Computed values

Ba2CsAsCl2 (P-6m2, #187), under uniaxial strain of +2.25% in the [11-20] direction / PBE / E(ε) − E(0): 1.623 meV per atom / uniaxial normal stress (compression negative): 0.607 GPa
Co3NiGe2Si2 (Pm) / PET-OMat-S (machine-learned potential) / B_0: 164 GPa
rocksalt HfN, under 10 GPa / r2SCAN / cell volume per atom: 11.1 Å^3/atom [lab value: HfN (Fm-3m) at ambient pressure: volume = 11.53 Å³/atom (diffraction)]
NaWO2 (R-3m) / PBEsol / volumetric mass density: 9.650 g/cc / average nearest-neighbor distance: 2.175 Å / unit cell dimension a: 2.811 Å / unit-cell parameter c: 18.02 Å / average distance from the W site to its 6 nearest neighbors: 2.138 Å
WMoCO (P3m1, #156), with the lattice vectors of TaWCO / PBE / average nearest-neighbor distance: 2.042 Å / average distance from the Mo site to its 4 nearest neighbors: 2.111 Å
beta-BiI (C2/m), +3% uniaxial strain along [100], other dimensions held / GLLB-SC / theoretical min. direct gap: 1.181 eV [lab value: BiI (C2/m): band gap = 0.12 eV (at 316 K, by angle-resolved photoemission, on a single crystal)]
Co-Al compound Co3Al (P-3m1, #164), under uniaxial strain of -3% in the [11-20] direction / PBE / magnetization M: 0.00 μ_B/atom
Ge3Sn (P-4m2), +2.4% uniaxial strain along [110], other dimensions held / PBE / near-Fermi-level density of states (DOS, window half-width ≈ 0.2 eV): 0.075 states/eV per atom / E(ε) − E(0): 3.815 meV per atom / uniaxial normal stress (compression negative): 1.967 GPa
molybdenum carbide (Mo2C) (P-31m, #162) / PBE / enthalpy of formation: -0.17 eV/atom [lab value: Mo2C (phase not stated): formation enthalpy = -10.9 kcal/mol (298 K)]
SiS2-type BeCl2, +2% equibiaxial strain in (100) / r²SCAN+D3(BJ) / lowest Γ-point phonon frequency excluding acoustic modes (imaginary reported as negative): 76.91 cm-1
thallium lithium scandium fluoride (Tl2LiScF6) (Fm-3m, #225), under 6 GPa / MACE-MPA-0 (machine-learned potential) / longitudinal wave velocity of the polycrystalline aggregate: 3.800 km s⁻¹ / polycrystalline shear wave velocity: 1.914 km s⁻¹ / Debye temperature from elastic wave velocities: 266.4 K
Rh-Ag-Cu-Al compound RhAgCuAl (F-43m, #216) / PBEsol / volumetric mass density: 8.921 g/cc / average nearest-neighbor distance: 2.631 Å / unit cell dimension a: 6.076 Å / average distance from the Rh site to its 8 nearest neighbors: 2.631 Å
AlB2-type HfB2, under uniaxial strain of -0.8% in the [0001] direction / optB88-vdW / near-Fermi-level density of states (DOS, window half-width ≈ 0.2 eV): 0.102 states/eV per atom / E(ε) − E(0): 0.791 meV per atom / uniaxial normal stress (compression negative): -3.208 GPa
calcium titanium niobium oxide (Ca2TiNbO6) (P4/mmm, #123) / CHGNet 0.3.0 (machine-learned potential) / cell volume per atom: 12.6 Å^3/atom
ordered PbZr0.5Ti0.5O3 (P4mm, #99), under 2.5 GPa / r2SCAN / cell volume per atom: 13.4 Å^3/atom
cobalt nickel silicide (CoNiSi4) (P4/mmm, #123) / r2SCAN / cell volume per atom: 12.6 Å^3/atom
α-quartz GeO2 / LDA / cell volume per atom: 12.9 Å^3/atom [lab value: volume = 13.53 Å³/atom (diffraction)]
Ir-Pt compound Ir7Pt (Cmmm, #65), +2.4% equibiaxial strain in (010) / vdW-DF-C09 / near-Fermi-level density of states (DOS, window half-width ≈ 0.2 eV): 1.086 states/eV per atom / E(ε) − E(0): 27.60 meV per atom / mean biaxial stress (tension positive): 11.88 GPa
WSO6 (P4mm, #99) / r2SCAN / cell volume per atom: 12.1 Å^3/atom
NbW2Mo (Cmm2) / PBEsol / near-Fermi-level density of states (DOS, window half-width ≈ 0.2 eV): 0.417 states/eV per atom / ⟨v_F⟩: 7.296 10⁵ m/s
SrGaNO2 (P4/mmm) / PBE / enthalpy of formation: -1.03 eV/atom
zinc-blende AlAs (F-43m), -1.6% biaxial strain in the (110) plane / GFN1-xTB (tight binding) / cell volume per atom: 21.3 Å^3/atom [lab value: unstrained AlAs (F-43m): volume = 22.67 Å³/atom (diffraction)]
InAlN2 (R-3m) / HSE06@PBE / theoretical min. direct gap: 3.187 eV [lab value: Al0.5In0.5N (alloy, wurtzite, P63mc): optical gap = 2.56 eV (film, sputtered on sapphire, degenerate n-type 10^20-10^21 cm-3, Burstein-Moss shifted)]
ferroelectric orthorhombic HfO2, [010] axis strained by +1.6%, remaining dimensions unchanged / PBEsol / lowest Γ-point phonon frequency excluding acoustic modes (imaginary reported as negative): 118.5 cm-1 / mean clamped-ion dielectric constant: 5.075 / mean long-wavelength refractive index: 2.253 [lab value: unstrained HfO2 (phase not stated): electronic permittivity = 4 (from refractive index squared), refractive index = 2.08 (at 600 nm, 298 K)]
hafnium zirconium nitride (HfZr2N3) (P-6m2, #187), (0001)-plane biaxial strain: +1%, cell clamped out of plane / RPBE / theoretical energy band gap: 0.00 eV
ordered Sc0.5In0.5N (P4/mmm, #123) / PET-OMat-S+D3(BJ) (machine-learned potential) / enthalpy of formation: -0.94 eV/atom
Ag6AsPS6 (R3, #146), under uniaxial strain of -1.2% in the [0001] direction / PET-OMAD-S (machine-learned potential) / cell volume per atom: 20.2 Å^3/atom
barium iron aluminum oxide (Ba2FeAl2O6) (C2/m, #12) / r2SCAN / magnetization M: 0.00 μ_B/atom
Y3Sc2InN6 (P2/m), +1.5% uniaxial strain along [100], other dimensions held / PBEsol / average nearest-neighbor distance: 2.329 Å / d_min(Sc–first shell): 2.299 Å / first-shell Sc bond distance (max.): 2.395 Å
HgZnSn2O6 (R3), +2.4% biaxial strain in the (0001) plane, other dimensions held / HSE06@PBE / theoretical min. direct gap: 1.819 eV
gallium sulfide (GaS), two-dimensional crystal / PBEsol / ionisation energy: 6.31 eV
InGaAsSb (P3m1) / PBEsol / near-Fermi-level density of states (DOS, window half-width ≈ 0.2 eV): 0.119 states/eV per atom